| crystal | symmetry | system | method | remark | result | observed |
|---|---|---|---|---|---|---|
| BiBr6CdCs | P312 | Al_Cd defect, 1 in 6 | AM05 | - | net spin magnetisation per cell 1 μB; largest on-site spin moment 0.207 μB | - |
| IrNb6Sn | Pm-3 | As_Sn defect, 1 in 4 | HSE06 | doubtful: it includes the strain energy of another functional's geometry | substitution energy -0.80 eV | - |
| PrAu2In | Fm-3m | - | r2SCAN | - | atomic volume 22.5 Å^3/atom | volume = 21.95 Å³/atom (diffraction) |
| Br6Cs2IrLi | P-3m1 | (11-20) face, 14.9 Å film | HISS | doubtful: it includes the strain energy of another functional's geometry | E_surf 0.14 J/m^2 | - |
| Al2BInP4 | C2 | Ga_B defect, 1 in 6 | HSE06 | - | substitution energy -2.35 eV | - |
| Cd3Cl3P | Pm | As_P defect, 1 in 4 | PBEsol | - | substitution energy 0.09 eV | - |
| Cu6O8Zn | Fm-3m | Al_Zn defect, 1 in 4 | r2SCAN+rVV10 | doubtful: it includes the strain energy of another functional's geometry | substitution energy -3.71 eV | - |
| Co3Ni4V | I4/mmm | (100) face, 5.2 Å film | PBEsol | doubtful | magnetic moment 0.67 μB per atom | - |